monoclinic Lu2Y2S3O3 (C2) was studied in DFT-r2SCAN, where its atomic volume equals 19.9 Å3/atom.

Experiment gives Y (P63/mmc) a volume of 33.01 Å³/atom (diffraction). hcp yttrium (P6_3/mmc) was studied in PET-OMat-S (machine-learned potential), where its atomic volume equals 32.9 Å3/atom.

Within LAK, CsPt2Se3 (R-3m) is found to have an atomic volume of 29.8 Å3/atom.

CdCl2-type NiI2 (R-3m) was studied in rev-vdW-DF2 (remark: not the ground state), where its atomic volume equals 28.9 Å3/atom.